DFT results

Within OFR2, hafnium digermanide in Cmcm (+1.5% (001) biaxial strain) is found to have an atomic volume of 17.8 Å^3/atom. In the lab, unstrained HfGe2 (Cmcm) shows a volume of 18.03 Å³/atom (diffraction).
Al6PAs5 in P-4m2 was studied in PBEsol, where its electron effective mass equals 0.31 m₀.
Rb2CdO2 in I4/mmm was studied in MACE-MPA-0 (machine-learned potential), where its elastic tensor component C44 equals 7.04 GPa, its ν_H equals 0.291, its longitudinal wave velocity of the polycrystalline aggregate equals 2.853 km s⁻¹, its polycrystalline shear wave velocity equals 1.549 km s⁻¹ and its θ_D from the mean sound velocity equals 173.1 K.
Mg3Cd3Se2Te4 in P3m1 (-1% (0001) biaxial strain) was studied in r2SCAN, where its atomic volume equals 31.6 Å^3/atom.
Zn2Mg3Te5 in I-4m2 was studied in r2SCAN+rVV10, where its calculated bandgap equals 2.19 eV.
Y2Ir2Cu in Immm (under uniaxial strain of -4.5% in the [010] direction, other dimensions fixed) was studied in MACE-MPA-0 (machine-learned potential), where its lowest zone-center optical phonon frequency (negative if imaginary) equals 83.41 1/cm.
TlSbF4 in C2 was studied in HISS, where its lowest zone-center optical phonon frequency (negative if imaginary) equals 39.58 1/cm.
Within HSE06, Ta3NbPd4 in I4/mmm is found to have an E_f of -0.36 eV per atom.
Within PBEsol, LuScB2O6 in R-3 is found to have a lowest zone-center optical phonon frequency (negative if imaginary) of 123.0 1/cm, a mean electronic dielectric constant ε_∞ of 3.724, a static refractive index n(0) averaged over directions of 1.930 and a Δn (n_e − n_o) of -0.096.
BaCuZnGa2 in I-4m2 was studied in r2SCAN, where its E_f equals -0.31 eV per atom.
Sc3Pd2Au in P4/mmm was studied in r2SCAN+rVV10, where its atomic volume equals 18.2 Å^3/atom.
D022 TaNi3 in I4/mmm (-1.2% biaxial strain in the (001) plane) was studied in r2SCAN+SOC, where its atomic volume equals 11.9 Å^3/atom. When unstrained TaNi3 (I4/mmm) is measured, the volume is 12.26 Å³/atom (diffraction).
Within r2SCAN, alpha-iron disilicide (-2% uniaxial strain parallel to [001]) is found to have a lowest zone-center optical phonon frequency (negative if imaginary) of 242.1 1/cm.
Al2S2IBr in Cm was studied in PBEsol (remark: doubtful), where its electron effective mass equals 0.59 m₀.
BaFe2PAs in I4mm (+1.5% uniaxial strain parallel to [100]) was studied in r2SCAN, where its calculated bandgap equals 0.00 eV.
In2Al4N5P in P3m1 was studied in r2SCAN, where its density ρ equals 4.504 g/cm³, its nearest-neighbor distance averaged over all atoms equals 1.952 Å, its unit-cell parameter a equals 3.357 Å, its c-axis length equals 16.57 Å and its mean distance between the In site and its first-shell neighbors equals 2.122 Å.
GaAlN2 in R-3m (at 8 GPa) was studied in SevenNet-l3i5 (machine-learned potential), where its atomic volume equals 8.8 Å^3/atom.
MgP2 in Pna21 was studied in TASK, where its calculated bandgap equals 2.03 eV.
Within r2SCAN, Y4Ga3Si in Cm is found to have an E_f of -0.83 eV per atom.
Within PBEsol, Ti3Li in P4/mmm (remark: without LO-TO splitting) is found to have an ω_max(Γ) of 333 1/cm.
Within MACE-MPA-0 (machine-learned potential), Zn6S3Se2Te in P3m1 (remark: without LO-TO splitting) is found to have an ω_max(Γ) of 299 1/cm.
Within r2SCAN, V8Pd in I4/mmm (at 3 GPa) is found to have an atomic volume of 13.2 Å^3/atom.
ZrPtGe in F-43m (-1.5% (001) biaxial strain) was studied in HSE06, where its calculated minimum direct band gap equals 2.418 eV.
Within vdW-DF3-opt1, LaGe5 in Immm (+2.25% (100) biaxial strain) is found to have a near-Fermi-level density of states (DOS, window half-width ≈ 0.2 eV) of 0.439 states/eV per atom, an E(ε) − E(0) of 8.760 meV/atom and an average of the two in-plane principal stresses (tension taken as positive) of 3.017 GPa.
Within r2SCAN, ScWO4 in Cmmm is found to have a near-Fermi-level density of states (DOS, window half-width ≈ 0.2 eV) of 0.271 states/eV per atom.
SrCaYAgSe4 in P2/m (+0.8% (001) biaxial strain) was studied in r2SCAN, where its atomic volume equals 26.6 Å^3/atom.
RuIrGa2 in P4/mmm was studied in PET-MAD-S 1.6 (machine-learned potential), where its Hill-averaged shear modulus G_H equals 92.22 GPa, its VRH-averaged elastic modulus E equals 239.3 GPa, its elastic tensor component C11 equals 314.2 GPa, its elastic tensor component C12 equals 142.0 GPa, its elastic tensor component C13 equals 130.7 GPa and its elastic tensor component C33 equals 334.5 GPa.
Within LDA, V2GaC in P63/mmc is found to have a near-Fermi-level density of states (DOS, window half-width ≈ 0.2 eV) of 0.556 states/eV per atom.
BaSrCu2Ga2 in P-3m1 was studied in HSE06, where its lowest zone-center optical phonon frequency (negative if imaginary) equals 54.70 1/cm.
Within PBEsol, gallium in R-3m (at 3 GPa) is found to have a near-Fermi-level density of states (DOS, window half-width ≈ 0.4 eV) of 0.250 states/eV per atom.
PbCd3S4 in Cm (constrained to the PbCd3Se4 lattice) was studied in r2SCAN, where its calculated minimum direct band gap equals 1.821 eV.
AgSnBi in F-43m was studied in PBEsol, where its unit-cell parameter a equals 6.830 Å, its density ρ equals 9.081 g/cm³ and its nearest-neighbor distance averaged over all atoms equals 2.957 Å.